Simulation summary

Within optB88-vdW, ordered MgS0.25Te0.75 [No. 115] (biaxial ε_∥ = -0.75%, (001) plane) is found to have a volume of 31.0 Å³/atom.
Within GGA-PBE, Mg3B5C [Amm2] is found to have a lattice constant a of 3.515 Å, a lattice constant b of 3.007 Å, a lattice constant c of 15.69 Å, a density of 2.783 g/cm³, a mean distance to the nearest neighbour of 1.961 Å and a shortest distance from B to its first shell of neighbours of 1.658 Å.
HfGeNb2O8 [No. 25] was studied in r²SCAN (remark: doubtful: it includes the strain energy of another functional's geometry), where its formation energy equals -2.58 eV/atom.
Within GGA-PBE, Au [No. 225] is found to have a volume of 18.2 Å³/atom. In the lab, it shows a volume of 16.96 Å³/atom (diffraction).
ordered W0.25Mo0.75Te2 [No. 25] (ε_[100] = +1%, uniaxial) was studied in HSE06@PBE, where its calculated smallest direct gap equals 1.320 eV.
α-PbO2-type SnO2 [Pbcn] (-1.5% uniaxial strain along [100]) was studied in GGA-PBEsol, where its static dielectric constant equals 12.9. In experiments on unstrained SnO2 (P42/mnm), the static permittivity is 9 (ceramic).
cubic In2Ge2O7 (biaxial ε_∥ = +0.5%, (110) plane) was studied in r²SCAN, where its volume equals 10.5 Å³/atom. When unstrained In2Ge2O7 (C2/m) is measured, the volume is 12.54 Å³/atom (diffraction).
Within r²SCAN, Hf3Pt [P63/mmc] is found to have a density of states within about 0.2 eV of the Fermi level of 0.901 states/eV per atom.
W2C [No. 162] was studied in GGA-PBE, where its density of states within about 0.2 eV of the Fermi level equals 0.553 states/eV per atom.
CuZn4O5 [Imm2] was studied in MACE-MPA-0 (machine-learned potential), where its bulk modulus equals 123 GPa.
PbZnO2 [No. 129] ((001)-plane biaxial strain: +3%, cell clamped out of plane) was studied in r²SCAN, where its calculated smallest direct gap equals 1.249 eV.
Within GGA-PBEsol, Mg2LaNi9 [No. 166] is found to have a volume of 13.2 Å³/atom.
Within MACE-MPA-0 (machine-learned potential), beta-Cu2HgI4 (biaxial ε_∥ = +2.4%, (100) plane) is found to have a volume of 36.1 Å³/atom. In experiments on unstrained Cu2HgI4 (I-42m), the volume is 32.45 Å³/atom (diffraction).
Within PW91, Li2AuTl [No. 216] is found to have a volume of 18.5 Å³/atom. As measured, it has a volume of 17.56 Å³/atom (diffraction).
Within GGA-PBEsol, YInN2 [R-3m] is found to have a lowest optical phonon at the zone centre (negative if imaginary) of 109.5 cm⁻¹.
Within GGA-PBE, Zr3Ge3N8 [No. 146] is found to have a volume of 13.8 Å³/atom.
GeAl2Te4 [No. 166] was studied in r²SCAN+D3(BJ), where its formation energy equals -0.08 eV/atom.
ordered W0.5Mo0.5N [No. 156] ((0001)-plane biaxial strain: +1.5%, cell clamped out of plane) was studied in PET-OMat-S (machine-learned potential), where its energy relative to the unstrained cell equals 9.404 meV/atom and its mean in-plane stress, positive in tension equals 9.545 GPa.
Pd2GeSi [Pmc21] (-1.5% biaxial strain in the (001) plane) was studied in rev-vdW-DF2, where its density of states within about 0.2 eV of the Fermi level equals 0.240 states/eV per atom.
K2CaH2Br2 [No. 123] was studied in MS2 (remark: doubtful: it includes the strain energy of another functional's geometry), where its formation energy equals -1.26 eV/atom.
LuAlO3 [No. 194] (biaxial ε_∥ = -1.5%, (10-10) plane) was studied in GGA-PBE, where its calculated smallest direct gap equals 4.022 eV.
Within LDA, Sc3Al2InN6 [Pmm2] (remark: doubtful: it includes the strain energy of another functional's geometry) is found to have a formation energy of -1.60 eV/atom.
B33 HfPt [No. 63] was studied in rSCAN, where its calculated band gap equals 0.00 eV.
Within AM05, WN [No. 187] (cell parameters taken from WC) is found to have a density of states within about 0.2 eV of the Fermi level of 0.493 states/eV per atom and a mean Fermi velocity of 7.132 10⁵ m/s.